Q: What does MACE-MPA-0 (machine-learned potential) give for TbAg2Ga (Fm-3m)?
A: The volume is 20 Å³ per atom.

Task: estimate the MS2 result for Li2TaNbO6 (I4mm).
Answer: computed band gap 2.1 eV

Task: estimate the r²SCAN+D3(BJ) result for calomel (dimercury dichloride).
Answer: volume 27 Å³ per atom
Experimentally, it has a volume of 27.35 Å³/atom (diffraction).

Task: estimate the CHGNet 0.3.0 (machine-learned potential) result for TaIrO4 (Cmmm).
Answer: volume 12 Å³ per atom

Task: estimate the r2SCAN result for CsCoV2O7 (P2/c).
Answer: net magnetic moment 0.0 μB per atom

Q: What does PBEsol give for xenotime YPO4 (I41/amd) (remark: without LO-TO splitting)?
A: The highest zone-center phonon frequency is 1031 cm⁻¹.
In the lab, YPO4 (I41/amd) shows a highest zone-centre phonon of 1058 cm⁻¹ (Raman).

Q: What does MACE-MPA-0 (machine-learned potential) give for RuRhAl2 (P4/mmm) (under uniaxial strain of +1% in the [110] direction) (remark: without LO-TO splitting)?
A: The highest zone-center phonon frequency is 356 cm⁻¹.

Task: estimate the PET-OMat-S (machine-learned potential) result for Fe2Co5Ni (P4/mmm) (-2% uniaxial strain along [001]).
Answer: volume 11 Å³ per atom